Calculated properties

PBEsol+DMFT gives Nb2Mo5W5 (space group P2/c) (2 + 2 superlattice) a largest lasting moment of a d shell in the paramagnet of 0.077 μB, a largest instantaneous moment of a d shell of 1.739 μB and a mass enhancement of the quasiparticles of 1.054. mBEEF gives TaIr<sub>3</sub> (space group P6<sub>3</sub>/mmc, hexagonal) a volume of 14.3 Å³ per atom. When TaIr3 (Pm-3m) is measured, the volume is 14.67 Å³/atom (diffraction).